Computed values

[hybrid DFT (HSE06)] HgS4Se2Zn5 (No. 1), cadmium substituting for zinc (site 1 of 5), on 1 of 10 sublattice sites: theoretical widest gap in the density of states around E_F = 1.956 eV, theoretical E_gap (HOMO-LUMO) = 1.956 eV
[r2SCANh] CrF5Sr (No. 15), neutral fluorine vacancy (site 1 of 3), 28 atoms per supercell (remark: doubtful): theoretical widest gap in the density of states around E_F = 1.445 eV
[r2SCAN0] CdMgP4Si2 (No. 82): theoretical widest gap in the density of states around E_F = 2.930 eV, theoretical E_gap (HOMO-LUMO) = 2.930 eV
[DFT (PBEsol)] RbScS2O8 (P-3): theoretical widest gap in the density of states around E_F = 4.202 eV, theoretical E_gap (HOMO-LUMO) = 4.202 eV
[GW (G₀W₀@r2SCAN)] AgBiS4Sn (No. 74), silicon substituting for tin, on 1 of 4 sublattice sites: theoretical widest gap in the density of states around E_F = 0.787 eV, theoretical E_gap (HOMO-LUMO) = 0.787 eV
[DD-PBE0] AlGa5NP5 (No. 6): theoretical widest gap in the density of states around E_F = 0.911 eV, theoretical E_gap (HOMO-LUMO) = 0.911 eV
[PBE0] IGZO (InGaZnO4) (No. 160): theoretical widest gap in the density of states around E_F = 3.755 eV, theoretical E_gap (HOMO-LUMO) = 3.755 eV [measured: InGaZnO4 (phase not stated): band gap = 3.4 eV]
[DFT (r2SCAN)] lithium titanium pyrophosphate (LiTiP2O7) (No. 4), neutral titanium vacancy, 44 atoms per supercell (remark: doubtful: a label or description may not fit the structure that was computed): theoretical widest gap in the density of states around E_F = 2.599 eV, theoretical E_gap (HOMO-LUMO) = 2.599 eV
[GW (G₀W₀@r2SCAN)] BiSb5SeTe8 (P1), neutral Te vacancy (site 8 of 8), 30-atom cell: theoretical widest gap in the density of states around E_F = 0.337 eV, theoretical E_gap (HOMO-LUMO) = 0.337 eV
[hybrid DFT (HSE06)] NaHf2N3 (P-3m1), O substituting for N (3-fold site), 3.7% O: theoretical widest gap in the density of states around E_F = 2.806 eV, theoretical E_gap (HOMO-LUMO) = 0.000 eV
[hybrid DFT (HSE06)] monoclinic Ba2BiO6Ta, rubidium substituting for barium, on 1 of 8 sublattice sites: theoretical widest gap in the density of states around E_F = 3.708 eV, theoretical E_gap (HOMO-LUMO) = 0.000 eV [measured: Ba2BiO6Ta (R-3): band gap = 3.2 eV (film, 40 nm, optical absorption)]
[hybrid DFT (HSE06)] Hg3S4Se2Zn3 (No. 25): theoretical widest gap in the density of states around E_F = 0.969 eV, theoretical E_gap (HOMO-LUMO) = 0.969 eV
[r2SCAN+D3(BJ)] NaAlI4 (I-4): theoretical widest gap in the density of states around E_F = 4.310 eV, theoretical E_gap (HOMO-LUMO) = 4.310 eV
[hybrid DFT (HSE06)] Cd3Hg3MgTe7 (No. 8), selenium substituting for tellurium (site 2 of 7), on 1 of 21 sublattice sites: theoretical widest gap in the density of states around E_F = 0.689 eV, theoretical E_gap (HOMO-LUMO) = 0.689 eV
[hybrid DFT (HSE06)] CaHfO5Si (No. 15), lutetium substituting for calcium, 25% Lu substitution: theoretical widest gap in the density of states around E_F = 6.293 eV, theoretical E_gap (HOMO-LUMO) = 0.000 eV
[hybrid DFT (HSE06)] MgZnS2 (I-42d): theoretical widest gap in the density of states around E_F = 3.941 eV, theoretical E_gap (HOMO-LUMO) = 3.941 eV